Computed values

Calculations on intermetallic Co3Ni2Cu (space group P-3m1, #164) with GGA-PBE yield a lattice constant a of 2.494 Å and a lattice constant c of 12.28 Å.
Calculations on As incorporated on the Ge sublattice (site 2 of 2) in GeSi6 (space group Cm, #8) (1 out of 6) with r²SCAN yield a lattice constant a of 6.703 Å, a lattice constant b of 3.863 Å, a lattice constant c of 22.17 Å, a mean distance from the doped site to its 4 nearest neighbours of 2.420 Å and a change in volume per atom of -0.221 %.
Calculations on titanium dioxide(B) (space group C2/m, #12) with DFT-LDA yield a lattice constant a of 12.06 Å, a lattice constant b of 3.698 Å, a lattice constant c of 6.472 Å, a density of 3.842 g/cm³, a mean distance to the nearest neighbour of 1.836 Å and a β of the conventional cell of 107.0 °. Experiment gives it a = 12.179, b = 3.741, c = 6.525 Å (powder, diffraction, on the paper's own axes) and a density of 3.73 g/cm³ (TiO2(B), monoclinic).
With r²SCAN, we obtain for PbCdSeTe (space group R3m, #160) a lattice constant a of 4.330 Å and a lattice constant c of 21.19 Å.
With GGA-PBEsol, we obtain for BaSrHfTiO6 (space group I-4, #82) a lattice constant a of 5.691 Å and a lattice constant c of 8.078 Å.
Calculations on C incorporated on the N sublattice (next to 3 Al and 1 In) in indium gallium aluminum nitride (In2GaAl3N6) (space group Cm, #8) (1 out of 18) with GGA-PBEsol yield a lattice constant a of 12.00 Å, a lattice constant b of 3.264 Å, a lattice constant c of 7.740 Å, a mean distance from the doped site to its 4 nearest neighbours of 2.025 Å and a change in volume per atom of 0.885 %.
With DFT-LDA, we obtain for TiSi4C5 (space group Cm) a lattice constant a of 5.367 Å, a lattice constant b of 3.099 Å, a lattice constant c of 12.96 Å, a density of 3.426 g/cm³, a mean distance to the nearest neighbour of 1.890 Å and a mean distance from Ti to its 4 nearest neighbours of 1.986 Å.
With r²SCAN, we obtain for F incorporated on the O sublattice (next to 4 Mg and 2 Zn) in magnesium zinc oxide (Mg5ZnO6) (space group C2/m, #12) (1 out of 12) a lattice constant a of 15.65 Å, a lattice constant b of 2.994 Å, a lattice constant c of 5.213 Å, a mean distance from the doped site to its 6 nearest neighbours of 2.228 Å and a change in volume per atom of 3.361 %.